Simulation summary

[GGA-PBEsol] alpha-CdSO₄: length of lattice vector a = 6.518 Å, b lattice parameter = 4.737 Å, lattice parameter c = 4.769 Å; vs lab value: a = 6.558, b = 4.698, c = 4.719 Å (diffraction, on the paper's own axes)
[HSE06] orthorhombic PbSrO₃: length of lattice vector a = 5.978 Å, b lattice parameter = 8.325 Å, lattice parameter c = 5.852 Å; vs lab value: a = 5.964, b = 8.32, c = 5.86 Å (diffraction, on the paper's own axes)
[r2SCAN-L] α-P₄S₃: length of lattice vector a = 10.660 Å, b lattice parameter = 9.767 Å, lattice parameter c = 14.181 Å; vs lab value: a = 10.456, b = 9.548, c = 13.625 Å (diffraction, on the paper's own axes)
[rev-vdW-DF2] rocksalt ThN (space group Fm-3m, no. 225): length of lattice vector a = 5.157 Å; vs lab value: a = 5.159 Å (NaCl type, 298 K, melted, up to 1.2% oxygen impurity, Debye-Scherrer X-ray diffraction)
[AM05] c-Hf₃N₄: length of lattice vector a = 6.642 Å; vs lab value: a = 6.701 Å (Th3P4 type)
[r²SCAN] perovskite SnCaO₃: length of lattice vector a = 5.684 Å, b lattice parameter = 7.894 Å, lattice parameter c = 5.513 Å; vs lab value: a = 3.92 Å (perovskite, on the paper's own axes)
[r²SCAN] CdCl2-type NiCl2 (space group R-3m): length of lattice vector a = 3.474 Å, lattice parameter c = 18.138 Å; vs lab value: a = 3.465, c = 17.304 Å (single crystal, single-crystal X-ray diffraction)
[rVV10] tetragonal Nb₅Ge₃ (space group I4/mcm, no. 140): length of lattice vector a = 10.279 Å, lattice parameter c = 5.206 Å; vs lab value: a = 10.14, c = 5.15 Å (W5Si3 type, phase composition given as NbGe0.54)
[GGA-PBEsol] hexagonal MnYO₃ (space group P6₃cm, no. 185): length of lattice vector a = 6.053 Å, lattice parameter c = 11.409 Å; vs lab value: a = 6.136, c = 11.387 Å (hexagonal, polycrystal, 298 K, X-ray diffraction)
[optB88-vdW] orthorhombic NaB₁₅ (space group Imma, no. 74): length of lattice vector a = 5.844 Å, b lattice parameter = 10.275 Å, lattice parameter c = 8.455 Å; vs lab value: a = 5.847, b = 10.298, c = 8.415 Å (diffraction, on the paper's own axes)
[vdW-DF-cx] tetragonal TbB₄ (space group P4/mbm, no. 127): length of lattice vector a = 7.099 Å, lattice parameter c = 4.014 Å; vs lab value: a = 7.118, c = 4.029 Å (tetragonal)
[GGA-PBE] monoclinic AuRbCl₄ (space group C2/c, no. 15): length of lattice vector a = 12.720 Å, b lattice parameter = 6.059 Å, lattice parameter c = 10.436 Å, β = 102.00 °; vs lab value: b = 5.902 Å (crystal structure determination, on the paper's own axes)
[PBE0] cubic spinel In₂CdO₄: length of lattice vector a = 9.190 Å; vs lab value: a = 9.167 Å (spinel)
[r²SCAN] L21 AlZrNi₂: length of lattice vector a = 6.081 Å; vs lab value: a = 6.123 Å (Cu2MnAl type)
[optB88-vdW] Pb2V2O5(SeO3)2 (space group P-1): length of lattice vector a = 6.862 Å, b lattice parameter = 7.210 Å, lattice parameter c = 9.895 Å, interaxial angle alpha = 96.75 °, β = 92.94 °, γ = 95.25 °
[LAK] cubic perovskite TiSrO₃: length of lattice vector a = 3.935 Å; vs lab value: a = 3.905 Å (cubic perovskite, single crystal, XRD)
[optB88-vdW] InSb2S4Cl (space group C2/m): length of lattice vector a = 20.017 Å, b lattice parameter = 3.902 Å, lattice parameter c = 11.545 Å, β = 118.27 °; vs lab value: a = 19.877, b = 3.852, c = 11.484 Å (293 K, X-ray diffraction, on the paper's own axes)
[LDA] corundum-type Nb₂Co₄O₉: length of lattice vector a = 4.739 Å, lattice parameter c = 14.374 Å; vs lab value: a = 5.174, c = 14.146 Å (297 K, diffraction)
[MS2] columbite-type Nb₂CaO₆: length of lattice vector a = 15.013 Å, b lattice parameter = 5.782 Å, lattice parameter c = 5.207 Å; vs lab value: a = 14.94, b = 5.73, c = 5.22 Å (single crystal, single-crystal X-ray photographs, on the paper's own axes)
[HSE06] gamma'-MoC (space group P63/mmc): length of lattice vector a = 3.004 Å, lattice parameter c = 10.470 Å; vs lab value: a = 2.932, c = 10.97 Å (γ', TiAs type, 298 K)
[LAK] beta-NaBH₄ (space group P4₂/nmc, no. 137): length of lattice vector a = 4.282 Å, lattice parameter c = 5.781 Å; vs lab value: a = 4.332, c = 5.869 Å (10 K, neutron powder diffraction)
[r2SCAN+rVV10] orthorhombic YbCl₂ (space group Pbca, no. 61): length of lattice vector a = 6.585 Å, b lattice parameter = 12.816 Å, lattice parameter c = 6.867 Å; vs lab value: a = 6.7, b = 13.18, c = 6.96 Å (diffraction, on the paper's own axes)
[GGA-PBE] monoclinic OsGe₂ (space group C2/m, no. 12): length of lattice vector a = 9.097 Å, b lattice parameter = 3.134 Å, lattice parameter c = 7.760 Å, β = 119.16 °
[rVV10] orthorhombic ScNdO₃ (space group Pnma, no. 62): length of lattice vector a = 5.853 Å, b lattice parameter = 8.087 Å, lattice parameter c = 5.627 Å; vs lab value: a = 5.777, b = 8.007, c = 5.581 Å (diffraction, on the paper's own axes)